{"formula": "Mo2BP", "sg": "P63/mmc", "xc": "LDA", "cell volume per atom [Å³ per atom]": 12.4}
{"formula": "TaTi5C3", "sg": "P31m", "xc": "HSE06", "density of states within about 0.2 eV of the Fermi energy [states/eV per atom]": 0.587}
{"formula": "Pb2TiNbO6", "sg": "P4/mmm", "case": "(001)-plane biaxial strain: +2%", "xc": "r2SCAN", "density of states within about 0.2 eV of the Fermi energy [states/eV per atom]": 0.259, "energy difference ΔE with respect to the unstrained lattice [meV/atom]": 11.13, "average in-plane stress (tensile positive) [GPa]": 6.686}
{"formula": "corundum-type In2O3", "sg": "R-3c", "case": "+1.5% biaxial strain in the (11-20) plane, other dimensions held", "xc": "r2SCAN", "energy difference ΔE with respect to the unstrained lattice [meV/atom]": 6.595, "average in-plane stress (tensile positive) [GPa]": 5.342}
{"formula": "TiCo2Pt", "sg": "P4/mmm", "case": "(001)-plane biaxial strain: -0.75%", "xc": "EAM (force field)", "remark": "doubtful: it relaxed to a cell whose proportions differ from the given one's by over 8%", "frequency of the lowest Γ-point optical mode (negative values denote imaginary frequencies) [cm⁻¹]": 139.9}
{"formula": "ceria (cerium dioxide)", "case": "+1.5% uniaxial deformation along [001]", "xc": "r2SCAN", "frequency of the lowest Γ-point optical mode (negative values denote imaginary frequencies) [cm⁻¹]": 263.2, "isotropic average of the lattice thermal conductivity tensor at 300 K [W/(m K)]": 12.90, "κ_lat ⊥ c at 300 K [W/(m K)]": 12.92, "κL,c(300 K) [W/(m K)]": 12.85, "lattice thermal conductivity (κxx + κyy + κzz)/3 at 300 K with one isotope per element [W/(m K)]": 12.92, "measured": "unstrained CeO2 (Fm-3m): thermal conductivity 12 W/(m K) (300 K, technical insulator ceramic, not fully dense), thermal conductivity 14.1 W/(m K) (polycrystal, 95% dense, 295 K); unstrained CeO2 (fluorite, Fm-3m): thermal conductivity 12 W/(m K)"}
{"formula": "Ca2In", "sg": "I4/mmm", "xc": "r2SCAN", "ρ [g/cm^3]": 3.246, "average distance from each atom to its closest neighbor [Å]": 3.310, "lattice parameter along the a axis [Å]": 3.818, "average Ca-site bond length (12 nearest neighbors) [Å]": 3.707}
{"formula": "TlGaSSe", "sg": "P6_3mc", "case": "(0001)-plane biaxial strain: +3.6%", "xc": "HSE06+D3(BJ)", "theoretical minimum direct band gap [eV]": 0.406, "energy difference ΔE with respect to the unstrained lattice [meV/atom]": 22.10, "average in-plane stress (tensile positive) [GPa]": 3.236}
{"formula": "tantalum diarsenide", "sg": "P6_222", "case": "at a pressure of 10 GPa", "xc": "PBEsol", "cell volume per atom [Å³ per atom]": 15.5}
{"formula": "ScAs3Te6", "sg": "R3m", "xc": "PET-OMAD-S+D3(BJ) (machine-learned potential)", "ΔHf [eV/atom]": -0.30}
{"formula": "Y2ZrN2", "sg": "R-3m", "xc": "r2SCAN+D3(BJ)", "ΔHf [eV/atom]": -1.57}
{"formula": "Mg2HgN2", "sg": "C2/m", "xc": "PBEsol", "electron band mass [m_0]": 0.28}
{"formula": "LiZn2GaO4", "sg": "I-42m", "xc": "PBEsol", "directionally averaged hole effective mass (harmonic mean) [m_0]": 0.770, "polycrystalline shear modulus in the Voigt-Reuss-Hill approximation [GPa]": 42.53, "E_VRH [GPa]": 113.8, "single-crystal elastic constant C11 [GPa]": 141.4, "single-crystal elastic constant C12 [GPa]": 97.24}
{"formula": "In4AlP4Sb", "sg": "R3m", "xc": "r2SCAN", "frequency of the lowest Γ-point optical mode (negative values denote imaginary frequencies) [cm⁻¹]": 37.65}
{"formula": "BaSrAuZn", "sg": "R3m", "xc": "r2SCAN", "basal-plane ρe-ph at 300 K [uOhm cm]": 46.55, "phonon contribution to the c-axis resistivity at 300 K [uOhm cm]": 48.43, "electron-phonon mass enhancement parameter λ": 0.505, "electron mean free path (EMFP) at 300 K [nm]": 4.800}
{"formula": "Rb3AgO2", "sg": "Ibam", "xc": "HSE06", "theoretical VBM–CBM gap [eV]": 2.83}